PBEsol predicts that half-Heusler HfPtGe in F4̄3m, #216 (+3.6% [001] uniaxial strain) has a volume of 19.1 Å³ per atom. HSE06 gives wurtzite Si₀.₅Ge₀.₅ in P6₃mc, #186 (ε_biax = +2.4% in the (0001) plane, all other strains zero) a theoretical band gap of 0.74 eV. Measurements on Si0.5Ge0.5 (alloy, amorphous) find an optical gap of 1.45 eV (film, hydrogenated a-Si,Ge:H, about 50 at.% Ge, glow discharge, Tauc plot). PET-OMat-S (machine-learned potential) predicts that Y₂Rh₂Sb in Immm, #71 has a lowest optical phonon at the zone centre (negative if imaginary) of 75.62 cm⁻¹. r2SCAN+D3(BJ)-ATM+SOC gives BaLaZn₂Si₂ in P3̄m1, #164 a theoretical band gap of 0.00 eV. r2SCAN+D4 gives MgCd₄S₂Se₃ in R3m, #160 a hole mass (harmonic mean over directions) of 0.367 m_e. PET-MAD-S 1.6 (machine-learned potential) gives wurtzite zinc monoselenide (+1% [11̄00] uniaxial strain) a volume of 22.9 Å³ per atom. Experiment gives unstrained ZnSe (P63mc) a volume of 22.39 Å³/atom (diffraction). rVV10 predicts that GaAlTe2 in P-6m2 has a bulk modulus of 26 GPa. r2SCAN+SOC gives W₃VSi₂C₆ in P3m1, #156 (P = 2.5 GPa) a volume of 11.6 Å³ per atom. PBEsol gives YAgOSe in P4/nmm, #129 a hole mass (harmonic mean over directions) of 0.403 m_e, a shear modulus (Hill average) of 39.77 GPa, a Young's modulus (Hill average) of 103.4 GPa, an elastic constant C11 of 164.7 GPa and an elastic constant C12 of 70.35 GPa. HSE06 gives CdZn₅S₄Se₂ in P3m1, #156 a theoretical band gap of 1.84 eV. vdW-DF-C09 predicts that 3R-silver gallate (under biaxial strain of -2% in the (0001) plane) has a volume of 11.7 Å³ per atom. In experiments on unstrained AgGaO2 (Pna21), the volume is 13.59 Å³/atom (293 K, diffraction). rVV10 gives GeBi2SeTe3 in R3m a formation energy of -0.21 eV per atom. MACE-MPA-0 (machine-learned potential) gives Ru3Ni3Ge2Si in P-62m a lowest optical phonon at the zone centre (negative if imaginary) of 104.9 cm⁻¹. LDA predicts that MgVO₃ in Cmcm, #63 (ε_biax = +1.6% in the (100) plane, all other strains zero) has a net magnetic moment of 0.20 μB per atom. SOGGA11 predicts that CaRuAl₂ in P4/mmm, #123 has a volume of 19.1 Å³ per atom. PET-OMat-S (machine-learned potential) predicts that K2NaI2Br in Immm has an elastic Debye temperature of 138.7 K. SCAN+rVV10 gives LaIr₂B₂N in I4/mmm, #139 (+0.8% [001] uniaxial strain) a density of states within about 0.2 eV of the Fermi level of 0.185 states/eV per atom, an energy relative to the unstrained cell of 0.764 meV/atom and a uniaxial stress, positive in tension of 2.150 GPa. HSE06 gives FeCo₂NiN in P4/mmm, #123 (remark: without LO-TO splitting) a highest zone-center phonon frequency of 762 cm⁻¹. r2SCAN predicts that ordered Hf₀.₅Ti₀.₅Zn in P4/mmm, #123 (remark: doubtful: the cell and its end members may not have kept one structure) has an energy of mixing from TiZn and HfZn in the P4/mmm structure of 52.57 meV/atom. r2SCAN predicts that Mg₃Al in Pm3̄m, #221 has a volume of 20.7 Å³ per atom. r2SCAN gives Sr₂Mg₂SiGe in P4mm, #99 (-2.25% strain along the [110] axis, no transverse cell relaxation) a lowest optical phonon at the zone centre (negative if imaginary) of 96.34 cm⁻¹. PBEsol gives Ni2GaAl in P4/mmm (remark: without LO-TO splitting) a highest zone-center phonon frequency of 333 cm⁻¹. MACE-MPA-0 (machine-learned potential) predicts that Ag₂Al₂S₃O in Pc, #7 has a transverse speed of sound in a polycrystal of 1.926 km/s and an elastic Debye temperature of 234.1 K. r2SCAN predicts that Ba₂PdH₄ in I4/mmm, #139 has a mean electron effective mass of 0.65 electron masses. PET-OMAD-S+D3(BJ) (machine-learned potential) gives Sn4SiS4Se6 in P3m1 (remark: without LO-TO splitting) a highest zone-center phonon frequency of 432 cm⁻¹. vdW-DF-cx predicts that ordered Cd₀.₆Zn₀.₄Te in R3m, #160 (+3% strain along the [112̄0] axis, no transverse cell relaxation) has a theoretical band gap of 0.48 eV. Experiment gives Cd0.6Zn0.4Te (alloy, F-43m) a band gap of 1.84 eV (film, 4.5 K, exciton photoluminescence plus binding energy). PBEsol predicts that In₆GaAlP₈ in R3m, #160 has a bulk modulus of 70 GPa. PBEsol gives Pt2Pd3 in I4/mmm (+1.5% biaxial strain in the (110) plane, other dimensions held) (remark: without LO-TO splitting) a highest zone-center phonon frequency of 195 cm⁻¹. r2SCAN predicts that MgYSn₂ in P4/mmm, #123 (remark: without LO-TO splitting) has a highest zone-center phonon frequency of 208 cm⁻¹. GAM gives chalcopyrite cadmium germanium diarsenide (remark: without LO-TO splitting) a highest zone-center phonon frequency of 234 cm⁻¹. Experimentally, CdGeAs2 (I-42d) has a highest zone-centre phonon of 273.7 cm⁻¹ (room-temperature micro-Raman). r2SCAN+rVV10 gives AlBN₂ in Pm, #6 (under biaxial strain of -1.5% in the (100) plane) an energy relative to the unstrained cell of 4.789 meV/atom and a mean in-plane stress, positive in tension of -5.219 GPa. r2SCAN gives K2GeSeTe in P21/m a static dielectric constant of 10.9.